First-principles data

Sr2Pd2Cd (Immm) was studied in r²SCAN, where its spectrally averaged (700–1350 nm) volume-normalised absorption of a small nanosphere in water equals 8.6 μm² per μm³ and its spectrally averaged (400–700 nm) volume-normalised absorption of a small nanosphere in water equals 29.8 μm² per μm³.
Within isotropic Eliashberg theory in PBEsol, LiScIrGe (F-43m, no. 216) is found to have a T_c (isotropic Migdal–Eliashberg) of 2.4 K.
CaLu2Se4 (P2/m) was studied in HSE, where its calculated energy band gap equals 1.92 eV.
Sc3Ga5O12 (P2_1, no. 4) was studied in r²SCAN, where its cell volume per atom equals 11.2 Å³ per atom.
Within Boltzmann equation in PET-MAD, on a structure that the potential relaxed and DFT didn't, chalcopyrite copper gallium telluride (temperature: 300) is found to have an isotropic average of the lattice thermal conductivity κ_l at 300 K from MLP-based BTE calculations of 12.20 W m⁻¹ K⁻¹, a κ_L along the highest-κ_L direction (BTE, MLIP, 300 K) of 12.22 W m⁻¹ K⁻¹, a LTC in the most thermally resistive direction at 300 K from the phonon Boltzmann equation with MLIP force constants of 12.18 W m⁻¹ K⁻¹, a highest-to-lowest directional ratio of lattice thermal conductivity κ_l at 300 K obtained by solving the BTE with a machine learning potential (MLP) of 1.00, an isotropic average of κ_l at 300 K in the absence of isotopic disorder (MLFF-based Boltzmann transport calculation) of 12.47 W m⁻¹ K⁻¹ and an average fractional linewidth Γ/ω at T = 300 K from the phonon BTE with an ML potential of 1.0 %. In experiments on it, the thermal conductivity is 5.5 W/(m K) (polycrystal, 97% dense, 300 K, absolute steady-state method).
Within r²SCAN, DyPd2Sn (P6_3/mmc, no. 194) is found to have a cell volume per atom of 20.0 Å³ per atom. When DyPd2Sn (Fm-3m) is measured, the volume is 18.97 Å³/atom (diffraction).
CaAu (Cmcm, no. 63) was studied in r2SCAN+rVV10, where its cell volume per atom equals 24.8 Å³ per atom.
LiTb2CdPb2 (P3m1, no. 156) was studied in r²SCAN (remark: 4f moments left out), where its net spin moment equals 0.00 μB/atom.
Within linear response in PBEsol, LuPb3 (Pm-3m) is found to have a λ of 1.04.
RhPt4SnP (P4/mmm, no. 123) was studied in isotropic Eliashberg theory in PBEsol, where its T_c (isotropic Migdal–Eliashberg) equals 0.0 K.
Within r²SCAN, Tl3BiF6 (P-6, no. 174) is found to have a mass density of 8.05 g/cm³, a formation energy ΔE_cp relative to the most competing phases of 68 meV atom⁻¹ and a cohesive energy (E_coh) of 3.50 eV per atom.
Within GGA-PBEsol, Ti2ZnAl (P4/mmm, no. 123) is found to have a net spin moment of 0.00 μB/atom.
Within Boltzmann equation in PET-MAD (on a structure that the potential relaxed and DFT didn't), Cs3SbTe3 (R3m, no. 160) (temperature: 300) is found to have an isotropic average of the lattice thermal conductivity κ_l at 300 K from MLP-based BTE calculations of 0.30 W m⁻¹ K⁻¹, a κ_L along the highest-κ_L direction (BTE, MLIP, 300 K) of 0.50 W m⁻¹ K⁻¹, a LTC in the most thermally resistive direction at 300 K from the phonon Boltzmann equation with MLIP force constants of 0.20 W m⁻¹ K⁻¹, a highest-to-lowest directional ratio of lattice thermal conductivity κ_l at 300 K obtained by solving the BTE with a machine learning potential (MLP) of 2.06, an isotropic average of κ_l at 300 K in the absence of isotopic disorder (MLFF-based Boltzmann transport calculation) of 0.30 W m⁻¹ K⁻¹ and an average fractional linewidth Γ/ω at T = 300 K from the phonon BTE with an ML potential of 4.6 %.
Within r²SCAN, SrNi9P5 (P63/mmc) is found to have a mass density of 6.63 g/cm³, a formation energy ΔE_cp relative to the most competing phases of -33 meV atom⁻¹, a cohesive energy (E_coh) of 4.74 eV per atom and a density of states at the Fermi level of 0.54 per eV per atom.
Within rev-vdW-DF2, ordered In0.5Ga0.5Se0.5S0.5 (P-3m1, no. 164) is found to have a cell volume per atom of 25.9 Å³ per atom.
CuFe2GaTe4 (I-42m, no. 121) was studied in HSE, where its calculated energy band gap equals 1.73 eV.